First-principles data

| compound | space group | system | functional | remark | result | expt. |
|---|---|---|---|---|---|---|
| CaPd2I6 | C2/m | - | HSE06 | - | calculated direct band gap 1.18 eV | - |
| rhombohedral chromium sesquisulfide | R-3 | - | HSE06 | - | calculated direct band gap 1.39 eV | band gap 0.98 eV (powder, UV-Vis absorption) |
| CrNbN2 | P63/mmc | - | HSE06 | - | calculated direct band gap 0.06 eV | - |
| tungsten(VI) oxide (WO3) | P63cm | - | HSE06 | - | calculated direct band gap 3.30 eV | WO3 (P21/c): smallest direct gap 3.5 eV (direct optical gap, photoelectrochemical) |
| LiBH4 | Pnma | - | HSE06 | - | calculated direct band gap 8.20 eV | - |
| InAlS3 | Cc | - | HSE06+D3 | - | calculated direct band gap 3.19 eV; mass density 3.47 g/cm3; formation energy ΔEcp relative to the most competing phases 67 meV atom⁻¹ | - |
| PbSbO2I | Cmcm | - | HSE06 | - | calculated direct band gap 2.78 eV | PbSbO2I (alloy, I4/mmm): band gap 2.48 eV (UV/Vis diffuse reflectance) |
| NdScO3 | Pnma | - | HSE06 | 4f levels left out | calculated direct band gap 6.15 eV | NdScO3 (Pnma): optical gap 5.52 eV (extrapolated as a direct edge, at an unstated temperature, by spectroscopic ellipsometry, on a film) |
| SrGa2SbH2 | P1 | no spin | r2SCAN | - | calculated direct band gap 0.96 eV | - |
| magnesium niobate (MgNb2O6) | R3 | - | HSE06 | - | calculated direct band gap 4.95 eV | MgNb2O6 (Pbcn): optical gap 4.2 eV (single crystal, 15 K, optical absorption edge) |
| PdSeS | P212121 | - | r2SCAN+rVV10 | - | calculated direct band gap 0.87 eV | PdSeS (alloy, Pbca): band gap 0.65 eV |
| BiGeSbSe4 | R3m | - | HSE06 | - | calculated direct band gap 0.63 eV | - |
| lithium calcium silicate (Li2CaSiO4) | Pmc21 | - | HSE06 | - | calculated direct band gap 7.16 eV | - |
| lithium phosphate monobasic (LiH2PO4) | Cc | - | HSE06 | - | calculated direct band gap 7.53 eV | - |
| 2H delafossite YCuO2 | - | - | r2SCAN | - | calculated direct band gap 3.01 eV | - |
| ErTaO4 | P2/c | - | HSE06 | 4f levels left out | calculated direct band gap 6.13 eV | - |
| CaY2Se4 | P2/m | - | HSE06 | - | calculated direct band gap 1.93 eV | - |
| Y2Se3 | Cmcm | - | HSE06 | - | calculated direct band gap 1.60 eV | - |
| Pb2IBr2Cl | Pmn21 | - | HSE06 | - | calculated direct band gap 3.71 eV | - |
| NaBaBi | Pnma | - | HSE06+D3 | - | calculated direct band gap 1.07 eV; mass density 6.07 g/cm3; formation energy ΔEcp relative to the most competing phases -90 meV atom⁻¹ | - |
| HgHCO3 | P-1 | - | HSE06+D3 | - | calculated direct band gap 4.81 eV; mass density 5.20 g/cm3; formation energy ΔEcp relative to the most competing phases -25 meV atom⁻¹ | - |
| spinel titanium(IV) sulfide | - | - | HSE06 | - | calculated direct band gap 0.20 eV | - |
| vanadium(V) oxide (V2O5) | P4 | no spin | r2SCAN | - | calculated direct band gap 1.40 eV | V2O5 (Pmmn): smallest direct gap 2.3 eV (powder, diffuse reflectance) |
| TlMnF3 | Pm-3m | - | HSE06 | - | calculated direct band gap 4.44 eV | - |